First-principles data

Within DFT (PBEsol), Fe4CoAl2 (R-3m) (at 6 GPa) is found to have a spin polarisation in the vicinity of the Fermi level of 32.46 %, a maximum local spin moment of 2.001 Bohr magnetons, an E_MCA (positive: easy axis, negative: easy plane) of 0.084 meV/atom, a magnetocrystalline anisotropy energy density (positive for an easy axis) of 1.240 MJ/m³ and an element-resolved orbital moment for the most magnetic element of 0.038 Bohr magnetons.
Mn₅Fe₂Co₃ (P4/mmm, no. 123) (+2% isotropic strain within the (100) plane) was studied in DFT (PBEsol), where its spin polarisation in the vicinity of the Fermi level equals 77.28 %, its maximum local spin moment equals 2.678 Bohr magnetons, its strain energy equals 7.963 meV/atom and its average of the two in-plane principal stresses (tension taken as positive) equals 5.675 GPa.
Within DFT (PBEsol), Co₈InSiAl₆ (Fmmm, no. 69) (alternating spin-up and spin-down (010) planes) (remark: doubtful) is found to have a spin polarisation in the vicinity of the Fermi level of 9.02 %.
Within hybrid DFT (HSE06), ReCo3 (P63/mmc) is found to have a spin polarisation in the vicinity of the Fermi level of -32.65 % and a maximum local spin moment of 1.950 Bohr magnetons.
Within DFT (PBEsol), Ba₂RhZnSe₆ (Fm3̄m, no. 225) is found to have a spin polarisation in the vicinity of the Fermi level of -11.02 % and a maximum local spin moment of 0.429 Bohr magnetons.
Within MVS, CsTiS₂ (R3m, no. 160) is found to have a spin polarisation in the vicinity of the Fermi level of 98.63 % and a maximum local spin moment of 0.847 Bohr magnetons.
RhPt₅Ni₄ (P4/mmm, no. 123) was studied in SOGGA, where its spin polarisation in the vicinity of the Fermi level equals -29.72 % and its maximum local spin moment equals 0.730 Bohr magnetons.
B19 TiAu (Pmma, no. 51) was studied in LDA (VWN) (remark: doubtful: the smearing may have much effect on the result), where its spin polarisation in the vicinity of the Fermi level equals 1.74 % and its maximum local spin moment equals 0.170 Bohr magnetons. Experimentally, it has an ordered moment of 0.15 μB (for Ti, at 2 K, by neutron diffraction, on a polycrystal).
Within r²SCAN-L, Co₃AsO₈ (R3̄m, no. 166) is found to have a spin polarisation in the vicinity of the Fermi level of -59.20 % and a maximum local spin moment of 0.460 Bohr magnetons.
VNi₇ (P6̄m2, no. 187) (in the HfNi₇ lattice) was studied in DFT (r2SCAN) (remark: doubtful), where its spin polarisation in the vicinity of the Fermi level equals -71.75 % and its maximum local spin moment equals 1.083 Bohr magnetons.
Within DFT (PBEsol), LaSm₃N₄ (Pm3̄m, no. 221) (uniaxial [110] strain of -3.6%, laterally clamped) is found to have a spin polarisation in the vicinity of the Fermi level of 97.96 %, a maximum local spin moment of 5.054 Bohr magnetons, a strain energy of 16.05 meV/atom and a tension-positive uniaxial stress of -9.105 GPa.
Cd₆Co (R3̄, no. 148) was studied in hybrid DFT (HSE06) (remark: doubtful), where its spin polarisation in the vicinity of the Fermi level equals 2.81 %.
Within r²SCAN+rVV10, Ba2MnMoO6 (P4/mmm) (remark: doubtful) is found to have a spin polarisation in the vicinity of the Fermi level of -36.76 %.
Within rVV10, FeGe2 (I4/mcm) (+3% uniaxial strain along [100]) is found to have a spin polarisation in the vicinity of the Fermi level of -7.14 % and a maximum local spin moment of 1.366 Bohr magnetons. Experiment gives unstrained FeGe2 (I4/mcm) an ordered moment of 1 μB (for Fe, 4.2 K, approximate).
Within mBEEF, Rb₂VBr₅ (I4mm, no. 107) is found to have a spin polarisation in the vicinity of the Fermi level of 100 % and a maximum local spin moment of 2.063 Bohr magnetons.
ZrW3CrN5 (R3m) was studied in TM, where its spin polarisation in the vicinity of the Fermi level equals 13.26 % and its maximum local spin moment equals 2.668 Bohr magnetons.